| Formula | Symmetry | Case | lab value | Theory | Remark | Result |
|---|---|---|---|---|---|---|
| Zn2In2O5 | R3m | - | - | sX-LDA | - | calculated smallest direct gap 2.450 eV |
| AlBP<sub>2</sub> | P3m1, #156 | at a pressure of 6 GPa | - | rSCAN | - | calculated smallest direct gap 1.719 eV |
| RbCuSe | P6<sub>3</sub>/mmc, #194 | - | - | LDA | - | calculated smallest direct gap 0.220 eV |
| Ge3H12GaN | R3m | - | - | vdW-DF-cx | - | calculated smallest direct gap 4.274 eV |
| Mg<sub>2</sub>CdO<sub>3</sub> | I4/mmm, #139 | - | - | TASK | - | calculated smallest direct gap 4.236 eV |
| SiGe | P-6m2, #187 | - | - | M06-SX | - | calculated smallest direct gap 1.212 eV |
| F | C2/m, #12 | at a pressure of 4.5 GPa | - | HSE06+D3 | - | calculated smallest direct gap 5.609 eV |
| Al2BP3 | P3m1 | at 3 GPa | - | PBE0 | - | calculated smallest direct gap 2.893 eV |
| SiC | P4<sub>2</sub>/mnm, #136 | under biaxial strain of +0.8% in the (001) plane | unstrained SiC (3C, F-43m): smallest direct gap 6.0 eV (298 K) | SCAN | - | calculated smallest direct gap 3.459 eV |
| BaZrF<sub>6</sub> | Fm-3m, #225 | - | - | LDA | - | calculated smallest direct gap 7.061 eV |
| YMoN<sub>3</sub> | Ama2, #40 | under biaxial strain of -1.5% in the (010) plane | - | WC | - | calculated smallest direct gap 1.378 eV |
| Cu<sub>2</sub>GeS<sub>3</sub> | Imm2, #44 | - | Cu2GeS3 (Cc): band gap 1.59 eV (exciton photoluminescence) | HSEsol | doubtful | calculated smallest direct gap 0.773 eV |
| Zn<sub>6</sub>S<sub>2</sub>Te<sub>3</sub>Se | P1, #1 | - | - | HISS | - | calculated smallest direct gap 2.630 eV; m<sub>h</sub>* (harmonic average over directions) 0.364 mₑ |
| IrLiSe₂ | P3̄m1 | - | - | WC | - | calculated smallest direct gap 0.775 eV |
| Hf3SnO8 | I-42m | +1.2% biaxial strain in the (001) plane | - | DD-RSH-CAM | - | calculated smallest direct gap 6.546 eV |
| TlInCd<sub>2</sub>F<sub>4</sub>Cl<sub>2</sub> | I4mm, #107 | at a pressure of 1 GPa | - | HSE | - | calculated smallest direct gap 3.342 eV |
| BaSr4N2Te2 | C2/m | - | - | r²SCAN | - | calculated smallest direct gap 1.078 eV |
| AcHgO<sub>6</sub>I | P312, #149 | under biaxial strain of -1.5% in the (0001) plane | - | DD-PBE0+SOC | - | calculated smallest direct gap 4.104 eV |
| LuYTa2O8 | P2 | on the lattice of LaYTa2O8 | - | DD-RSH-CAM+SOC | - | calculated smallest direct gap 7.331 eV |
| In<sub>5</sub>P<sub>2</sub>As<sub>3</sub> | I-4m2, #119 | using the In<sub>5</sub>P<sub>2</sub>Sb<sub>3</sub> cell parameters | In5P2As3 (alloy, F-43m): band gap 0.79 eV (film, 77 K, photoluminescence) | HISS | - | calculated smallest direct gap 0.360 eV |
| beta-Mg<sub>2</sub>Si | - | - | smallest direct gap 2.1 eV (fluorite, Γ15 to Γ1 transition, from optical spectra) | r2SCANh | - | calculated smallest direct gap 2.908 eV |
| GaB<sub>2</sub>N<sub>2</sub>P | I-4m2, #119 | at a pressure of 6 GPa | - | M08-HX | - | calculated smallest direct gap 4.632 eV |
| Cs2AgRhCl6 | P-3m1 | +2% biaxial strain in the (10-10) plane, other dimensions held | - | DD-RSH-CAM+SOC | - | calculated smallest direct gap 5.397 eV |
| Pb<sub>3</sub>Sc<sub>4</sub>O<sub>9</sub> | R-3, #148 | - | - | r²SCAN | - | calculated smallest direct gap 2.813 eV |